First-principles data

Formula  Symmetry  System  Functional  Remark  Result  measured
rock-salt GaN  Fm-3m  -2% biaxial strain in the (111) plane  HSE06  -  calculated smallest direct gap 4.563 eV; energy relative to the unstrained cell 15.33 meV/atom; mean in-plane stress, positive in tension -13.67 GPa  unstrained GaN (wurtzite, P63mc): band gap 3.5 eV
GeSi7  R3  at the lattice parameters of SnSi7  GFN1-xTB (tight binding)  doubtful: the gap is so narrow that the bands may be crossed or inverted  calculated smallest direct gap 0.245 eV  -
NaAlS2  I-42d  at the lattice parameters of AgAlS2  r2SCAN  -  calculated smallest direct gap 4.526 eV  -
CsTl2InBr4  P2/m  -  DD-r2SCANH  -  calculated smallest direct gap 3.753 eV  -
In2GaN3  P-3m1  -1.5% uniaxial strain parallel to [0001]  PBEsol0  -  calculated smallest direct gap 2.473 eV  -
HgBiOSe  C2  at the lattice parameters of HgBiOS  r2SCAN  -  calculated smallest direct gap 1.862 eV  -
Ga4Se3S  P63mc  ε_biax = +2.4% in the (0001) plane  HSE06+D3(BJ)  -  calculated smallest direct gap 1.382 eV; energy relative to the unstrained cell 10.44 meV/atom; mean in-plane stress, positive in tension 2.925 GPa  -
GaAl4Sb5  I-4  -  GW (G₀W₀@PBEsol)  -  calculated smallest direct gap 1.823 eV  Al0.8Ga0.2Sb (alloy, F-43m): band gap 1.49 eV (300 K, cast ingot, p-type 8.6e17 to 2.8e18 cm-3, optical)
trilithium niobate  I4/mmm  under 3 GPa  GW (G₀W₀@PBEsol)  -  calculated smallest direct gap 2.848 eV  -
copper(I) dicyanamide  Cmcm  ε_biax = +2% in the (010) plane  HISS  -  calculated smallest direct gap 4.647 eV  -
SnSiO4  Cmmm  +2% uniaxial strain parallel to [001]  WC  -  calculated smallest direct gap 2.040 eV  -
CsRbNa2Ti2O6  Amm2  +3.6% [100] uniaxial strain, lateral dimensions fixed  PBE0-1/3  -  calculated smallest direct gap 6.906 eV  -
Zn3S2Se  P-4m2  -  HSE06  -  calculated smallest direct gap 2.872 eV  -
Rb2In2SiGe3O12  P1  -  HISS+SOC  -  calculated smallest direct gap 5.530 eV  -
scheelite-type lanthanum orthoarsenate  -  -  HSE06  -  calculated smallest direct gap 6.352 eV  -
MgZn2S2Se  P3m1  at the lattice parameters of CdZn2S2Se  GW (G₀W₀@HSE06)  -  calculated smallest direct gap 3.282 eV  -
wurtzite zinc monoxide  -  ε_biax = +1.2% in the (10-10) plane  DD-r2SCANH  -  calculated smallest direct gap 3.231 eV  unstrained ZnO (adamantine, P63mc): band gap 3.3 eV (300 K)
LiMgRhH6  F-43m  -  HSE06  -  calculated smallest direct gap 5.147 eV  -
RaCaSe2  R-3m  at the lattice parameters of RaPbSe2  WC  -  calculated smallest direct gap 2.105 eV  -
SbSeCl  C2/m  (100) in-plane biaxial strain of +3%, no out-of-plane cell relaxation  HISS+SOC  -  calculated smallest direct gap 2.143 eV  -
Mg6SSe2Te3  Pm  ε_biax = -2.4% in the (100) plane  HSE06  -  calculated smallest direct gap 2.775 eV  -
Hf2TiS5Se  Cm  +4.5% uniaxial strain parallel to [100]  HSE06+D3(BJ)  -  calculated smallest direct gap 1.147 eV; energy relative to the unstrained cell 4.797 meV/atom; uniaxial stress, positive in tension 1.487 GPa  -
Sr2SSe  P4/mmm  ε_biax = -2.25% in the (110) plane  r2SCAN  -  calculated smallest direct gap 2.645 eV  -
Zn3As2O8  P-1  -  HSE06  -  calculated smallest direct gap 4.378 eV  -